AgSeF6 (space group Fm-3m) / HSE / Poisson's ratio (Hill average) 0.370
YZrInAl (space group P4mm) / HSE / volume 22.7 Å³/atom
SnGe (space group P-3m1), at p = 4 GPa / r2SCAN+SOC / density of states within about 0.2 eV of the Fermi level 0.189 states/eV per atom / mean Fermi velocity 4.740 10⁵ m/s
NaZnSO4F (space group C2/c) / HSE / computed smallest direct gap 6.598 eV
MgZn3Te4 (space group P-43m), ε_biax = +3% in the (110) plane, all other strains zero / HSE / computed band gap 1.95 eV [experimental value: unstrained MgZn3Te4 (alloy, F-43m): band gap = 2.4 eV (UV-vis-NIR transmittance)]
AlSiCN (space group P3m1), (0001) in-plane biaxial strain of +2.4% / LDA (remark: without LO-TO splitting) / highest zone-center phonon 766 cm-1
Na2AcYTeS3 (space group Pm) / r²SCAN / computed band gap 2.26 eV
Ga5PAs4 (space group I-4m2), (001) in-plane biaxial strain of +1.6% / GGA-PBEsol (remark: without LO-TO splitting) / highest zone-center phonon 340 cm-1